Calculated properties

| compound | space group | system | theory | remark | result | observed |
|---|---|---|---|---|---|---|
| Na2PbPBr | No. 65 | - | LDA | - | formation energy per atom -0.6 eV atom⁻¹ | - |
| Te2P2O9 | No. 9 | +1.5% axial strain along [100] at fixed cross-section | PBEsol | doubtful | average electron effective mass 2.62 mₑ | - |
| ordered Zr0.5Ti0.5Se1.5Te0.5 | - | 2D slab | PBEsol | - | formation energy per atom -1.1 eV atom⁻¹ | - |
| Ga6P5As | No. 115 | uniaxial strain ε = +1% along [100] | PBEsol | - | c 16.34 Å; mass density 4.355 g/cc; average nearest-neighbor distance 2.366 Å; distance from arsenic to the closest atom in its first coordination shell 2.421 Å; longest As bond length in the first coordination shell 2.427 Å; ⟨ε_⊥⟩ -0.230 % | - |
| Hf5ZrC2N4 | P-3m1 | - | MACE-MPA-0 (machine-learned potential) | - | G_H 158.5 GPa; E_Hill 398.4 GPa; elastic stiffness c11 483.1 GPa; elastic stiffness c12 166.1 GPa; elastic stiffness c13 175.0 GPa; elastic stiffness c33 460.7 GPa | - |
| wurtzite BeO | - | biaxially strained by +0.5% in the (0001) plane | GW (G0W0 from PBEsol) | - | computed electronic band gap 10.2 eV | unstrained BeO (P63mc): band gap 10.5 eV (300 K, average over anisotropy) |
| Hf3S4Se2 | No. 164 | strained +1.5% in shear between [0001] and [1-100] | SevenNet-l3i5+D3(BJ) (machine-learned potential) | - | energy relative to the unstrained structure 0.246 meV per atom; σ_shear 0.233 GPa | - |
| Fe2CoAl | No. 123 | strained +3% in shear between [110] and [001] | PBEsol | - | average nearest-neighbor distance 2.400 Å; distance from iron to the closest atom in its first coordination shell 2.376 Å; longest Fe bond length in the first coordination shell 2.927 Å | - |
| ordered PbGeS1.5Se1.5 | No. 12 | - | SCAN | doubtful: it includes the strain energy of another functional's geometry | formation energy per atom -0.2 eV atom⁻¹ | - |
| V2Al | No. 136 | biaxially strained by -1.2% in the (001) plane | PBE | - | lattice strain perpendicular to the (001) planes 0.962 % | - |
| WCu | P4/nmm | +1.6% biaxial strain in the (100) plane, other dimensions held | PBEsol | - | computed electronic band gap 0.0 eV | - |
| Ta2SiS2 | No. 166 | biaxially strained by -0.5% in the (0001) plane | PBE+D3(BJ) | - | atomic volume 18 Å3/atom | - |
| Pb2TiSnO6 | No. 25 | biaxially strained by +0.5% in the (010) plane | vdW-DF-cx | - | m_h* (harmonic average over directions) 0.614 mₑ | - |
| Mg2Bi2O7 | No. 12 | - | PBEsol | - | average electron effective mass 0.19 mₑ | - |
| Hf2TiNb3N6 | No. 156 | - | LDA | - | a 3.090 Å; c 15.11 Å; mass density 10.20 g/cc; average nearest-neighbor distance 2.171 Å | - |
| ZnAl6SiN8 | No. 6 | - | r2SCAN | - | m_h* (harmonic average over directions) 1.230 mₑ | - |
| ordered SiAs0.5P0.5 | - | 2D slab, in-plane strain: +1%, biaxial | GLLB-SC | - | computed electronic band gap 2.9 eV | - |
| Ni3In2Bi2 | No. 12 | - | TPSS | - | electronic DOS in a window of about ±0.2 eV centered on the Fermi energy 0.519 states/eV per atom | - |
| TiSi3O8 | No. 5 | - | PBEsol | - | computed direct band gap 4.504 eV | - |
| FeGaO2I2 | - | 2D slab | HSE06 | doubtful | E_vac − E_CBM 4.4 eV | - |
| Sc2InN3 | No. 164 | (0001) biaxial strain, ε_∥ = +2.4%, ε_⊥ = 0 | PBE | - | energy relative to the unstrained structure 18.64 meV per atom; average in-plane normal stress (+ tensile, − compressive) 10.38 GPa | - |
| ordered Al0.75In0.25N | No. 139 | uniaxial strain ε = +1.2% along [001] | PBEsol | - | atomic volume 10 Å3/atom | - |
| delta-ZrH2 | No. 225 | - | PBEsol | - | electronic DOS in a window of about ±0.2 eV centered on the Fermi energy 0.456 states/eV per atom; mean magnitude of the group velocity on the Fermi surface 2.616 10⁵ m/s | - |
| β-BiI | C2/m | - | PET-OMAD-S+D3(BJ) (machine-learned potential) | without LO-TO splitting | highest phonon wavenumber at q = 0 (without LO–TO splitting) 130 cm^-1 | highest zone-centre phonon 115 cm⁻¹ (polarised Raman at room temperature) |